MACE-MPA-0 (machine-learned potential) gives RhAgP2O8 [C2/m] (remark: without LO-TO splitting) a maximum zone-center phonon frequency (no LO-TO splitting) of 946 1/cm. PET-MAD-S 1.6 (machine-learned potential) gives Sc3IrRhGa [I4/mmm] (remark: without LO-TO splitting) a maximum zone-center phonon frequency (no LO-TO splitting) of 299 1/cm. PBEsol gives Sr2Mg2ZnCu3Si4 [Cm] a θD from elastic constants of 414.6 K. evGW@r2SCAN predicts that AsN2F5 [Immm] has a calculated smallest valence-to-conduction band gap at the same k-point of 11.60 eV. r2SCAN gives Ba2CdH6 [I4/mmm] a calculated smallest valence-to-conduction band gap at the same k-point of 2.932 eV. HSEsol+SOC gives TiNiSi4 [F222] a calculated band gap of 0.00 eV. PBEsol gives stannite-type Cu2ZnGeTe4 ((110)-plane biaxial strain: +1%, cell clamped out of plane) an E_strained − E_unstrained of 1.535 meV per atom and a direction-averaged in-plane stress σip (positive for tension) of 1.278 GPa. DD-PBE0 gives Mg2ZnBN3 [P6_3/mmc] ((0001)-plane biaxial strain: -2.25%, cell clamped out of plane) a calculated smallest valence-to-conduction band gap at the same k-point of 2.557 eV. r2SCAN0 predicts that SeO2 [P212121] (at 2 GPa) has a calculated band gap of 5.87 eV. r2SCAN gives InGaMgSe4 [R3m] a shear modulus (VRH average) of 17.74 GPa, a Young's modulus E in the Hill approximation of 46.38 GPa, an elastic modulus C11 of 81.78 GPa, an elastic modulus C12 of 36.07 GPa, an elastic modulus C13 of 21.58 GPa and an elastic modulus C33 of 52.64 GPa. PBEsol predicts that Nb3Mo3PbGe [R3] (+1% uniaxial strain along [0001]) has a mean atomic volume of 16.7 A^3/atom. LAK predicts that Sr2FeCrSe6 [Fm-3m] (under an applied pressure of 2 GPa) has a magnetization M of 0.75 μ_B/atom. PBEsol+SOC gives C2H8MnN2O4Te2 [P21/c] (at 8 GPa) a magnetization M of 0.26 μ_B/atom. r2SCAN gives Ga5Sb3Se3 [Pmm2] a reciprocal of the direction-averaged inverse hole effective mass of 0.205 m_e. rVV10 predicts that Nb2Pt2S7Te [Pm] (remark: without LO-TO splitting) has a maximum zone-center phonon frequency (no LO-TO splitting) of 375 1/cm. LDA gives Pb2ZnSnS4 [R-3m] (fixed Pb2CdSnS4 cell) a calculated band gap of 0.00 eV. PET-MAD-S 1.6 (machine-learned potential) predicts that Mg2Hg5STe6 [Cm] has a wavenumber of the lowest-lying optical phonon at the Brillouin zone centre (negative if imaginary) of 17.26 1/cm. r2SCAN predicts that antiperovskite Sr3GeO [Pnma] (biaxial ε∥ = +0.75%, (001) plane) has an electron effective mass of 0.20 m_e. r2SCAN+SOC gives In4SeS [R-3m] a density of states within about 0.4 eV of the Fermi energy of 0.312 states/eV per atom. PBEsol predicts that BaLaCuS2Se [Cmcm] (biaxial ε∥ = +1.5%, (100) plane) has a calculated band gap of 1.10 eV. In experiments on C8H4N2 (P21/c), the volume is 11.77 Å³/atom (293 K, diffraction). r2SCAN+D3(BJ) gives C8H4N2 [P2_1/c] a mean atomic volume of 11.0 A^3/atom. r2SCAN-L gives Ti3GaC2 [P6_3/mmc] (remark: doubtful: it includes the strain energy of another functional's geometry) an E_f of -0.92 eV per atom. WC gives Ti2Ta2Nb2C3 [C2/m] a density of states within about 0.2 eV of the Fermi energy of 0.542 states/eV per atom. Experiment gives unstrained Cu2ZnSnSe4 (I-4) a = 5.688, c = 11.338 Å (XRD) and a density of 5.643 g/cm³ (calculated from measured lattice parameters). r2SCAN predicts that kesterite CZTSe (biaxial ε∥ = +0.75%, (110) plane) has a unit-cell parameter c of 11.47 Å, a calculated density of 5.579 g/cc, a ⟨dNN⟩ of 2.447 Å, a shortest bond length from Sn to its first coordination sphere of 2.587 Å, a distance from Sn to its farthest first-shell neighbor of 2.593 Å and a relative change in the (110) interplanar spacing of -0.592 %.